Computed values

Task: estimate the DFT-PBEsol result for Be2Nd2SiO7 [P-421m].
Answer: magnetic moment per atom 0.50 μB/atom
As measured, it has a saturation moment per atom of 0.2033 μB (2 K, field-saturated magnetisation at 12 T).

Q: What does DFT (LDA) give for a neutral As-on-Ti antisite in Ti4As3 [I-43d] (28-atom cell)?
A: The electronic DOS in a window of about ±0.4 eV centered on the Fermi energy is 0.753 states/eV per atom.

Q: What does PET-OMat-S (machine-learned potential) give for a neutral Pd vacancy (next to 8 Pd and 4 Y) in LaYPd6 [P4/mmm] (32-atom cell, from the pure elements)?
A: The ΔEf is 1.63 eV.

Q: What does DFT-HSE06 give for Cl_Se (site 2 of 9) in a sheet of HfSn4SSe9 (substituted fraction x = 1/18) (remark: doubtful: the k-mesh, or the interpolation on it, may be too coarse)?
A: The vacuum work function is 5.16 eV.

Q: What does DFT-HSE06 give for the (010) surface of Fe2Ir [Cmcm] (13.2 Å film) (remark: not the ground state; doubtful: it includes the strain energy of another functional's geometry)?
A: The surface energy is 1.22 J/m².

Task: estimate the DFT-PBEsol result for Cd_Bi in Sc4C2Bi [R-3m, no. 166] (substituted fraction x = 1/4).
Answer: electronic DOS in a window of about ±0.4 eV centered on the Fermi energy 0.651 states/eV per atom

Q: What does SOGGA give for Pb_Nb (site 3 of 3) in niobium diselenide (NbSe2) [P-6m2, no. 187] (substituted fraction x = 1/12) (remark: doubtful: it includes the strain energy of another functional's geometry)?
A: The substitution energy E_sub is 4.00 eV.

Task: estimate the r2SCANh result for F_O in TlSbO3 [R-3, no. 148] (substituted fraction x = 1/18) (remark: doubtful).
Answer: calculated largest energy gap near the Fermi level 1.591 eV

Q: What does DD-RSH-CAM give for Mg2Sn2PAs3 [C2, no. 5]?
A: The calculated largest energy gap near the Fermi level is 1.477 eV and the calculated highest occupied to lowest unoccupied eigenvalue gap is 1.477 eV.

Task: estimate the DFT-r2SCAN result for Mg_Sc in ScHfSb [P4/nmm, no. 129] (substituted fraction x = 1/8).
Answer: electronic DOS in a window of about ±0.4 eV centered on the Fermi energy 0.677 states/eV per atom

Task: estimate the DFT-r2SCAN result for Sb2CrS6 [C2/m, no. 12].
Answer: electronic DOS in a window of about ±0.2 eV centered on the Fermi energy 0.314 states/eV per atom, spin polarization near EF -24.34 % and largest on-site spin moment 2.761 Bohr magnetons

Task: estimate the DFT-r2SCAN result for the (010) facet of La2InGe [Amm2, no. 38] (4.6 Å slab).
Answer: vacuum work function 3.01 eV

Task: estimate the DFT-HSE06 result for BaPbTiSnO6 [Pmmm].
Answer: calculated E_gap 3.81 eV

Task: estimate the DFT-HSE06 result for Al4As3Sb [I212121, no. 24].
Answer: calculated largest energy gap near the Fermi level 1.930 eV and calculated highest occupied to lowest unoccupied eigenvalue gap 1.930 eV

Q: What does PBEsol+DMFT give for a slab model of the (110) surface of NiCu4 (~8 Å thick ({210} of the parent cubic lattice), outermost Cu replaced by Ru)?
A: The largest paramagnetic-state d-shell local moment at long times is 1.386 Bohr magnetons, the max. d-shell μ_inst is 1.918 Bohr magnetons and the quasiparticle mass renormalization is 2.638.

Task: estimate the DFT-HSE06 result for the (100) surface of In4GaAs4Sb [I-4m2] (4.3 Å film) (remark: doubtful: it includes the strain energy of another functional's geometry).
Answer: surface energy 0.41 J/m²